First-principles data

| formula | symmetry | system | theory | remark | EA [eV] | measured |
|---|---|---|---|---|---|---|
| ordered Hg0.2Mg0.8Te | I-4, #82 | (100)-oriented surface, 20.4 Å thick film | DFT (PBEsol) | - | 4.16 | - |
| orthorhombic germanium(II) sulfide | Pnma, #62 | two-dimensional crystal, 3-layer slab | TPSS | - | 3.45 | GeS (Pnma): electron affinity 4.11 eV (photoemission ionisation energy minus band gap) |
| m-zirconium oxide | - | (001)-oriented surface, 7.8 Å thick film | RPBE | - | 2.80 | ZrO2 (phase not stated): electron affinity 2.07 eV |
| 2H-copper scandium oxide | P63/mmc, #194 | (11-20)-oriented surface, 4.8 Å thick film | DFT (PBE) | - | 2.11 | - |
| CSi2 | Imma, #74 | (110)-oriented surface, 5.1 Å thick film | DFT (PBEsol) | - | 4.21 | - |
| GeMnP2Se6 | C2, #5 | two-dimensional crystal, 2-layer slab | DFT (PBE) | - | 4.37 | - |
| cubic germanium(II) telluride | Fm-3m, #225 | (100)-oriented surface, 17.9 Å thick film | DFT (PBEsol) | doubtful: the cells may differ in a second way, such as a distortion that only some of them made, so their differences needn't come from the stated change | 3.86 | GeTe (R3m): electron affinity 4.2 eV (2e+20 carriers per cm³, from Al-Al2O3-GeTe junction, tunnelling) |
| trigonal tellurium | P3121, #152 | (0001)-oriented surface, 5.9 Å thick film | DFT-LDA | - | 5.06 | Te (P3121): electron affinity 4.6 eV |